{"compound": "Ru3Pt2Ni", "space_group": "C2/m, No. 12", "method": "HSE06", "formation energy per atom [eV atom⁻¹]": 0.11}
{"compound": "Nb2MoO8", "space_group": "Cmm2, No. 35", "method": "PET-MAD-S 1.6 (machine-learned potential)", "mean atomic volume [Å^3/atom]": 14.0}
{"compound": "TiRuNi3Ga3", "space_group": "Amm2, No. 38", "method": "MACE-MPA-0 (machine-learned potential)", "formation energy per atom [eV atom⁻¹]": -0.43}
{"compound": "HfSiO4", "space_group": "F-43m", "method": "GW (G0W0@PBE)", "calculated smallest direct gap [eV]": 7.060}
{"compound": "SiC2O4", "space_group": "C2/c, No. 15", "method": "rev-vdW-DF2", "formation energy per atom [eV atom⁻¹]": -1.20}
{"compound": "IrCo6Ni5", "space_group": "Cmmm", "method": "r2SCAN+rVV10", "remark": "doubtful: it includes the strain energy of another functional's geometry", "formation energy per atom [eV atom⁻¹]": -0.01}
{"compound": "CaSbO3", "space_group": "C2/m, No. 12", "system": "cell parameters taken from SrSbO3", "method": "r2SCAN", "G_VRH [GPa]": 41.73, "isotropic Young's modulus in the Voigt–Reuss–Hill (VRH) scheme [GPa]": 111.2, "Poisson's ratio νH in the Hill approximation": 0.333, "longitudinal sound velocity vl (polycrystalline) [km s⁻¹]": 5.850, "aggregate shear-wave velocity VS [km s⁻¹]": 2.929}
{"compound": "MoPt3", "space_group": "Pm-3m, No. 221", "system": "under biaxial strain of -1.5% in the (001) plane", "method": "LDA", "remark": "doubtful", "mean carrier speed at the Fermi energy [10⁵ m/s]": 2.852}
{"compound": "Ba3ScRu2O9", "space_group": "P-3m1, No. 164", "method": "PBEsol+DMFT", "highest long-lived on-site d-electron moment in the paramagnetic (PM) phase [μ_B]": 1.775, "maximum short-time (τ = 0) d-shell moment [μ_B]": 2.223}
{"compound": "Ta4FeP", "space_group": "P4/mcc, No. 124", "method": "vdW-DF-cx", "DOS within ~0.4 eV of EF [states/eV per atom]": 0.826}
{"compound": "Fe5Pt4Ni4", "space_group": "I4/m, No. 87", "system": "2 GPa", "method": "PBEsol", "DOS within ~0.4 eV of EF [states/eV per atom]": 1.084, "spin polarization ratio near the Fermi energy [%]": -40.36, "highest spin magnetic moment among all atomic sites [μ_B]": 2.741}
{"compound": "NaLi2AcSb2", "space_group": "P-3m1", "method": "HSE06", "formation energy per atom [eV atom⁻¹]": -0.98}
{"compound": "Ba2UP2O10", "space_group": "C2/m, No. 12", "system": "under biaxial strain of +2.25% in the (100) plane", "method": "PET-MAD-S 1.6 (machine-learned potential)", "mean atomic volume [Å^3/atom]": 16.1, "observed": "unstrained Ba2UP2O10 (C2/m): volume = 15.35 Å³/atom (293 K, diffraction)"}
{"compound": "Nb4Ru2CoCu", "space_group": "Amm2, No. 38", "method": "PET-OMat-S (machine-learned potential)", "remark": "without LO-TO splitting", "top zone-centre optical mode [cm-1]": 258}
{"compound": "C12H10Cl2HgN2O4", "space_group": "P-1", "system": "at 2 GPa", "method": "HSE06+D3(BJ)", "calculated smallest direct gap [eV]": 3.112}
{"compound": "HfTiPtS6", "space_group": "Cm, No. 8", "method": "rVV10", "remark": "doubtful", "electron effective mass m* [m0]": 1.64}